Simulation summary

* RbBS2 in R-3c, (11-20) surface, 7.9 Å film: DFT-HSE06 E_vac − E_CBM 0.75 eV
* CoPTe in P21/c: mBEEF (remark: doubtful: it includes the strain energy of another functional's geometry) E_f -0.36 eV/atom
* BaMg2Ge2 in I4/mmm, #139: DFT-PBEsol volume 24.3 Å^3/atom; vs experiment: volume = 24.71 Å³/atom (diffraction)
* Cr2NiB2 in Immm, #71, (010) surface, 10.8 Å film: MACE-MPA-0 (machine-learned potential) surface energy γ 3.15 J m-2